Simulation summary

Q: What does SevenNet-0 (machine-learned potential) give for an atomically thin sheet of VSSe (biaxially strained in plane by +1%)?
A: The total energy per atom referenced to zero strain is 0.800 meV atom⁻¹ and the average in-plane stress (tensile positive) is 0.384 N/m.

Q: What does PBEsol give for CuPt-ordered In0.5Ga0.5As (ε_biax = +1.2% in the (0001) plane) (remark: doubtful: the gap is so narrow that the bands may be crossed or inverted)?
A: The calculated band gap is 0.02 eV.
When unstrained In0.5Ga0.5As (alloy, F-43m) is measured, the band gap is 0.75 eV.

Task: estimate the PBE result for Ba2VRuO6 (P4/mmm) ([100], [001] shear strain component = +3.6%).
Answer: electronic density of states near the Fermi level (within about 0.2 eV) 0.339 states/eV per atom, largest local magnetic moment (spin contribution) 0.750 Bohr magnetons, total energy per atom referenced to zero strain 5.224 meV atom⁻¹ and shearing stress (τ) 3.636 GPa

Q: What does PBEsol give for TiO2-II (ε = +1% along [001], all other strain components zero)?
A: The ⟨d_NN⟩ is 1.872 Å, the shortest bond length from Ti to its first coordination sphere is 1.872 Å and the longest center-to-vertex distance in the Ti coordination polyhedron is 2.088 Å.

Q: What does PBEsol give for MgZnTe2 (P-4m2) (+1% biaxial strain in the (001) plane)?
A: The total energy per atom referenced to zero strain is 0.886 meV atom⁻¹ and the mean in-plane stress σ_∥ (positive = tensile) is 0.474 GPa.

Q: What does PBEsol give for Sn3CGe2 (I-4m2) (+1.5% strain applied along the [110] axis)?
A: The average volume per atom is 23.9 Å³/atom.

Task: estimate the r2SCAN result for MoAl (Cmmm).
Answer: electronic density of states near the Fermi level (within about 0.2 eV) 0.526 states/eV per atom and mean carrier speed at the Fermi energy 7.023 10⁵ m/s

Task: estimate the PBEsol result for Ba4HfSnTi2O12 (Amm2).
Answer: average volume per atom 13.6 Å³/atom

Q: What does PBE give for Pt4Zn3Ga3 (P2/m) (+0.8% biaxial strain in the (001) plane)?
A: The electronic density of states near the Fermi level (within about 0.2 eV) is 0.372 states/eV per atom, the total energy per atom referenced to zero strain is 1.188 meV atom⁻¹ and the mean in-plane stress σ_∥ (positive = tensile) is 1.498 GPa.

Task: estimate the PET-OMat-S (machine-learned potential) result for ordered Ta0.5Nb0.5TiAl6 (Pmmm).
Answer: Voigt–Reuss–Hill shear modulus 86.39 GPa, aggregate Young's modulus Y (VRH) 206.5 GPa, ν_VRH 0.195, isotropic aggregate V_P 7.102 km s⁻¹, isotropic aggregate V_S 4.370 km s⁻¹ and θ_D from elastic constants 570.8 K

Task: estimate the r2SCAN result for monoclinic double perovskite Sr2NiTeO6 (lattice parameters set to Sr2ZnTeO6 values).
Answer: net magnetic moment μ 0.20 μB per atom

Task: estimate the r2SCAN result for Sr2CoB6O12 (R-3).
Answer: largest local magnetic moment (spin contribution) 2.730 Bohr magnetons

Q: What does HSE06@PBE give for orthorhombic tridymite (SiO2) (C2221) (ε_biax = +2.4% in the (001) plane)?
A: The calculated band gap is 7.24 eV.
As measured, unstrained SiO2 (amorphous) has a band gap of 8.9 eV (approximate).

Task: estimate the PBE result for Zr3Te4 (R-3m).
Answer: electronic density of states near the Fermi level (within about 0.2 eV) 0.742 states/eV per atom

Q: What does PBEsol give for Pb3Zr2O7 (I4/mmm) (at 6 GPa)?
A: The calculated band gap is 2.01 eV.

Task: estimate the PBE0@PBE result for ordered Mg0.5Zn0.5Ga2O4 (F-43m).
Answer: calculated band gap 5.38 eV
Experiment gives Mg0.5Zn0.5Ga2O4 (alloy, spinel, Fd-3m) a band gap of 4.75 eV (single crystal).

Q: What does PET-OMat-S (machine-learned potential) give for ThPtPb (P-62m)?
A: The Voigt–Reuss–Hill shear modulus is 35.95 GPa, the aggregate Young's modulus Y (VRH) is 96.97 GPa, the single-crystal elastic constant C11 is 157.0 GPa, the single-crystal elastic constant C12 is 80.06 GPa, the single-crystal elastic constant C13 is 84.14 GPa and the single-crystal elastic constant C33 is 151.1 GPa.

Task: estimate the r2SCAN result for Y3TaO7 (Cmme) (remark: doubtful: it includes the strain energy of another functional's geometry).
Answer: total energy with respect to the C2221 structure 272.6 meV atom⁻¹

Task: estimate the HSE06 result for PtPdSe2S2 (P21) (-1.5% strain applied along the [100] axis).
Answer: calculated band gap 1.14 eV

Task: estimate the PBE result for Al4AsP3 (P-43m) (+1.5% biaxial strain in the (111) plane, other dimensions held).
Answer: total energy per atom referenced to zero strain 5.612 meV atom⁻¹ and mean in-plane stress σ_∥ (positive = tensile) 2.758 GPa

Q: What does PBEsol give for Ga3Sc2Sb5 (Imm2) (on the lattice of Ga3Al2Sb5)?
A: The CBM effective mass is 0.49 m_e.

Task: estimate the EAM (force field) result for Co (Fm-3m).
Answer: bulk modulus B 176 GPa
In the lab, Co (Fm-3m) shows a bulk modulus of 187 GPa (fcc).

Task: estimate the MACE-MPA-0 (machine-learned potential) result for MgZn2Se3 (P3m1).
Answer: single-crystal elastic constant C44 18.60 GPa, ν_VRH 0.315, isotropic aggregate V_P 4.336 km s⁻¹, isotropic aggregate V_S 2.253 km s⁻¹ and θ_D from elastic constants 257.1 K

Q: What does PBE give for ordered Ga0.25Al0.75P0.25Sb0.75 (Cm)?
A: The ΔH_f is -0.24 eV per atom.

Q: What does r2SCAN give for Ti2Ru3RhAl2 (P4/mmm) (ε_biax = +1% in the (001) plane)?
A: The out-of-plane strain normal to (001) is -0.597 %.

Task: estimate the SevenNet-0 (machine-learned potential) result for PbB2SiO6 (R-3).
Answer: bulk modulus B 127 GPa

Task: estimate the SevenNet-l3i5 (machine-learned potential) result for Sr3ZrSn2O9 (P-3m1).
Answer: average volume per atom 14.2 Å³/atom

Q: What does PBEsol give for TiSiC2 (R3m)?
A: The unit-cell edge length a is 3.168 Å, the lattice constant c is 15.98 Å, the density ρ is 3.583 g/cm3 and the ⟨d_NN⟩ is 1.927 Å.

Task: estimate the r²SCAN+rVV10 result for ordered HfS0.5Se1.5 (P3m1).
Answer: Voigt–Reuss–Hill shear modulus 25.38 GPa, aggregate Young's modulus Y (VRH) 61.75 GPa, single-crystal elastic constant C11 134.7 GPa, single-crystal elastic constant C12 26.84 GPa and single-crystal elastic constant C13 8.72 GPa

Q: What does PBEsol give for ordered Mg0.5Zn0.5O (R-3m)?
A: The calculated smallest direct gap is 2.880 eV.
In experiments on Mg0.5Zn0.5O (alloy, P63mc), the band gap is 4.5 eV (film).

Q: What does PBEsol give for Cd2HfSnO6 (P4/m) (lattice parameters set to Pb2HfSnO6 values)?
A: The ⟨d_NN⟩ is 2.175 Å and the mean distance between the cadmium site and the 8 closest atoms is 2.681 Å.

Q: What does rev-vdW-DF2 give for Sn7CdO8 (Cm)?
A: The mean distance between the cadmium site and the 2 closest atoms is 2.245 Å.